First-principles data

- Rb$_{2}$KAsBr$_{6}$ in Fm$\bar{3}$m: r2SCAN + SOC r2SCAN gap with SOC 3.12 eV
- C$_{9}$H$_{12}$N$_{4}$S$_{2}$ in Fdd2: r2SCAN + SOC r2SCAN gap with SOC 3.43 eV
- Cu$_{2}$TiS$_{3}$ in P2$_{1}$/m: r2SCAN + SOC r2SCAN gap with SOC 0.48 eV
- BaAl$_{4}$Sb$_{2}$O$_{12}$ in I4/m: r2SCAN + SOC r2SCAN gap with SOC 4.39 eV
- ZnTi$_{2}$Sn$_{2}$O$_{7}$ in C2/c: r2SCAN + SOC r2SCAN gap with SOC 3.16 eV
- MgC2O4·2H2O in Fddd: r2SCAN + SOC r2SCAN gap with SOC 4.27 eV
- InGeS$_{3}$ in C2/m: r2SCAN + SOC r2SCAN gap with SOC 0.93 eV
- CdHf(BO$_{3}$)$_{2}$ in R$\bar{3}$: r2SCAN + SOC r2SCAN gap with SOC 4.56 eV
- Ca$_{3}$CrN$_{4}$ in Pbca: r2SCAN + SOC r2SCAN gap with SOC 1.89 eV
- K$_{3}$Ca$_{2}$NbO$_{6}$ in C2/m: r2SCAN + SOC r2SCAN gap with SOC 4.15 eV
- Na$_{4}$BaHg$_{3}$F$_{12}$ in Im$\bar{3}$: r2SCAN + SOC r2SCAN gap with SOC 2.65 eV
- AuGaSe$_{2}$ in I$\bar{4}$2m: r2SCAN + SOC r2SCAN gap with SOC 1.50 eV
- C$_{4}$H$_{20}$B$_{20}$Te$_{4}$ in P$\bar{1}$: r2SCAN + SOC r2SCAN gap with SOC 2.47 eV
- C10H4Br4N2 in P-1: r2SCAN + SOC r2SCAN gap with SOC 3.71 eV
- LiGa$_{2}$NbO$_{6}$ in C2/c: r2SCAN + SOC r2SCAN gap with SOC 3.80 eV
- Rb$_{2}$MgHf$_{2}$O$_{6}$ in R$\bar{3}$: r2SCAN + SOC r2SCAN gap with SOC 4.63 eV
- Al$_{2}$Sn(BO$_{3}$)$_{2}$F$_{2}$ in I4$_{1}$/amd: r2SCAN + SOC r2SCAN gap with SOC 4.67 eV
- AgScTe$_{2}$ in R3m: r2SCAN + SOC r2SCAN gap with SOC 0.22 eV
- Sr$_{2}$GeO$_{4}$ in P2$_{1}$/c: r2SCAN + SOC r2SCAN gap with SOC 4.50 eV
- K$_{2}$Bi$_{2}$SnSe$_{6}$ in P$\bar{3}$1m: r2SCAN + SOC r2SCAN gap with SOC 0.88 eV
- Li$_{2}$AlO(BO$_{3}$) in P2$_{1}$/c: r2SCAN + SOC r2SCAN gap with SOC 5.67 eV
- Ba$_{3}$H$_{5}$I in Cmcm: r2SCAN + SOC r2SCAN gap with SOC 2.99 eV
- C$_{5}$H$_{13}$ClN$_{2}$O$_{2}$ in P2$_{1}$: r2SCAN + SOC r2SCAN gap with SOC 5.51 eV
- K4OI2 in I4/mmm: r2SCAN + SOC r2SCAN gap with SOC 1.82 eV
- ordered Rb0.25K0.75Br in Cmmm: r2SCAN + SOC r2SCAN gap with SOC 4.93 eV
- AlNSCl3 in P21/c: r2SCAN + SOC r2SCAN gap with SOC 2.75 eV
- LaBi3Se6 in P21/m: r2SCAN + SOC r2SCAN gap with SOC 0.59 eV
- TiOF2 in C2221: r2SCAN + SOC r2SCAN gap with SOC 3.80 eV; vs experiment: TiOF2 (cubic, Pm-3m): band gap = 2.97 eV (powder, UV-Vis diffuse reflectance)
- C$_{3}$H$_{4}$KN$_{9}$O$_{3}$ in P$\bar{1}$: r2SCAN + SOC r2SCAN gap with SOC 2.58 eV
- BaSiAs2 in C2/c: r2SCAN + SOC r2SCAN gap with SOC 0.88 eV
- BiOF in P21/c: r2SCAN + SOC r2SCAN gap with SOC 3.24 eV; vs experiment: BiOF (P4/nmm): band gap = 3.6 eV (approximate value)
- MgSnF$_{4}$ in C2/c: r2SCAN + SOC r2SCAN gap with SOC 3.73 eV